Computed values

PET-OMAD-S (machine-learned potential) run on Al2SeSn [#122] finished: single-crystal elastic constant C44 = 27.73 GPa, VRH Poisson's ratio = 0.299, isotropic aggregate VP = 4.469 km/s, transverse sound velocity vt of the polycrystalline aggregate = 2.392 km/s, elastic Debye temperature θD = 266.3 K
PET-OMAD-S+D3(BJ) (machine-learned potential) run on Al4GaSb5 [#160] finished: single-crystal elastic constant C44 = 25.50 GPa, VRH Poisson's ratio = 0.278, Vickers hardness HV from an empirical formula = 4.396 GPa, isotropic aggregate VP = 4.509 km/s, transverse sound velocity vt of the polycrystalline aggregate = 2.501 km/s, elastic Debye temperature θD = 272.9 K
PET-OMat-S (machine-learned potential) run on Ga2PdSc3 [#123] finished: single-crystal elastic constant C44 = 57.48 GPa, VRH Poisson's ratio = 0.321, isotropic aggregate VP = 4.839 km/s, transverse sound velocity vt of the polycrystalline aggregate = 2.487 km/s, elastic Debye temperature θD = 312.2 K
MACE-MPA-0 (machine-learned potential) run on AuNi2Si [#140] finished: single-crystal elastic constant C44 = 47.77 GPa, largest normal-mode wavenumber at the simulation cell's Brillouin-zone center = 327.7 1/cm, VRH Poisson's ratio = 0.346, isotropic aggregate VP = 4.385 km/s, transverse sound velocity vt of the polycrystalline aggregate = 2.128 km/s, elastic Debye temperature θD = 303.3 K
PBEsol run on BaLaPt2Zn2 [#164] finished: single-crystal elastic constant C44 = 19.49 GPa, VRH Poisson's ratio = 0.399, isotropic aggregate VP = 3.077 km/s, transverse sound velocity vt of the polycrystalline aggregate = 1.261 km/s, elastic Debye temperature θD = 148.6 K
PET-MAD-S 1.6 (machine-learned potential) run on K2TeCl4 [I4/mmm] finished: single-crystal elastic constant C44 = 4.30 GPa, VRH Poisson's ratio = 0.288, isotropic aggregate VP = 2.941 km/s, transverse sound velocity vt of the polycrystalline aggregate = 1.604 km/s, elastic Debye temperature θD = 169.1 K
PET-MAD-S 1.6 (machine-learned potential) run on BaHHgP [#129] finished: single-crystal elastic constant C44 = 25.24 GPa, VRH Poisson's ratio = 0.275, isotropic aggregate VP = 2.992 km/s, transverse sound velocity vt of the polycrystalline aggregate = 1.666 km/s, elastic Debye temperature θD = 196.8 K
SevenNet-0 (machine-learned potential) run on SrNi2P2 [I4/mmm] finished: single-crystal elastic constant C44 = 29.24 GPa, VRH Poisson's ratio = 0.333, isotropic aggregate VP = 4.392 km/s, transverse sound velocity vt of the polycrystalline aggregate = 2.196 km/s, elastic Debye temperature θD = 286.7 K [expt.: SrNi2P2 (Immm): Debye temperature 348 K (calorimetric, specific heat)]
SevenNet-l3i5 (machine-learned potential) run on Hf3CB2 [I4/mmm] finished: single-crystal elastic constant C44 = 78.09 GPa, VRH Poisson's ratio = 0.255, isotropic aggregate VP = 5.699 km/s, transverse sound velocity vt of the polycrystalline aggregate = 3.270 km/s, elastic Debye temperature θD = 453.1 K
PET-OMAD-S (machine-learned potential) run on CuHf2Rh [#123] finished: single-crystal elastic constant C44 = 49.06 GPa, VRH Poisson's ratio = 0.414
rigid-ion Morse (force field) run on Ba2ZrGeO6 [P4/mmm] finished: single-crystal elastic constant C44 = 108.9 GPa, VRH Poisson's ratio = 0.254, isotropic aggregate VP = 7.020 km/s, transverse sound velocity vt of the polycrystalline aggregate = 4.031 km/s, elastic Debye temperature θD = 560.2 K
PET-MAD-S 1.6 (machine-learned potential) run on V4SiSnC2 [P-6m2] finished: single-crystal elastic constant C44 = 127.3 GPa, VRH Poisson's ratio = 0.276, isotropic aggregate VP = 6.798 km/s, transverse sound velocity vt of the polycrystalline aggregate = 3.782 km/s, elastic Debye temperature θD = 543.5 K